First-principles data

r2SCAN gives ordered TbGe0.5Si0.5 [Amm2] an atomic volume of 22.3 Å3/atom.

rev-vdW-DF2 gives CaZr(BO3)2 [R-3] an atomic volume of 11.4 Å3/atom.

PBEsol gives Cu5Sn2 [Cmcm] an atomic volume of 14.8 Å3/atom.

r2SCAN gives Sr3Fe2MoO9 [C2/m] an atomic volume of 12.2 Å3/atom.

r2SCAN+U gives CrVO4-type TiPO4 [Cmcm] an atomic volume of 11.3 Å3/atom. In the lab, it shows a volume of 11.09 Å³/atom (diffraction).

r2SCAN+rVV10 gives Bi4As2S3 [P-3m1] an atomic volume of 26.4 Å3/atom.

r2SCAN gives Bi5Cu4S10 [C2/m] an atomic volume of 22.0 Å3/atom. Experiment gives it a volume of 22.17 Å³/atom (diffraction).

r2SCAN predicts that GaIrO4 [I41md] has an atomic volume of 10.3 Å3/atom.

r2SCAN+rVV10 gives Sr2Zn3Si [Fmmm] an atomic volume of 24.1 Å3/atom.

r2SCAN+D4 predicts that Sb2Cl7F3 [C2] has an atomic volume of 26.4 Å3/atom.

r2SCAN+U gives CuNi9O10 [P-1] an atomic volume of 9.2 Å3/atom.

r2SCAN predicts that ScHfPd6 [P63/mmc] has an atomic volume of 15.8 Å3/atom.